Cs2AuInBr6 (Fm-3m)
functional: PBE
mean atomic volume: 35 A^3/atom

double perovskite Cs2AgAsCl6 (Fm-3m), -1.2% uniaxial strain along [001]
functional: PET-MAD-S 1.6 (machine-learned potential)
mean atomic volume: 28 A^3/atom

C3 Ge1 Sn2 (C2/m, monoclinic)
functional: PBEsol
mean atomic volume: 15 A^3/atom

Cu3 S4 Sb1 (R3m, rhombohedral), under an applied pressure of 1.5 GPa
functional: PET-MAD-S 1.6 (machine-learned potential)
mean atomic volume: 19 A^3/atom
experiment: Cu3 S4 Sb1 (I-42m) at ambient pressure: volume = 19.49 Å³/atom (diffraction)

Mo1 O9 Te2 (P-3m1, trigonal), under an applied pressure of 5 GPa
functional: PBE
mean atomic volume: 13 A^3/atom

Co2 Ge2 Pd1 Ru1 (P-6m2, hexagonal)
functional: PET-OMat-S (machine-learned potential)
mean atomic volume: 13 A^3/atom

Fe2Co3Ni3 (P4mm)
functional: SevenNet-l3i5 (machine-learned potential)
mean atomic volume: 11 A^3/atom

HfTaCN (P3m1), P3m1 order with 25% unlike pairs
functional: PET-OMAD-S (machine-learned potential)
mean atomic volume: 12 A^3/atom

B2 AgZn
functional: PW91
mean atomic volume: 16 A^3/atom
experiment: volume = 15.72 Å³/atom (diffraction)

Rh4 Ti1 W1 (F-43m, cubic)
functional: PBE
mean atomic volume: 15 A^3/atom

NbWSe3Te (P3m1)
functional: r2SCAN+D3(BJ)
mean atomic volume: 22 A^3/atom

Ga2 In2 S1 Se3 (P3m1, trigonal), biaxial ε_∥ = -2%, (0001) plane
functional: MACE-MPA-0+D3(BJ) (machine-learned potential)
mean atomic volume: 26 A^3/atom

Al2 Ga1 In1 Se6 (Pm, monoclinic)
functional: MACE-MPA-0 (machine-learned potential)
mean atomic volume: 28 A^3/atom

SiO2 (Ama2), +1% biaxial strain in the (100) plane
functional: non-SCC DFTB (tight binding)
mean atomic volume: 14 A^3/atom
experiment: unstrained SiO2 (P3121): volume = 12.58 Å³/atom (diffraction)

Al8 Mn4 Ti1 (I4/mmm, tetragonal)
functional: MACE-MPA-0 (machine-learned potential)
mean atomic volume: 14 A^3/atom

Ge1 La2 O7 Si1 (Cm, monoclinic)
functional: PBEsol
mean atomic volume: 15 A^3/atom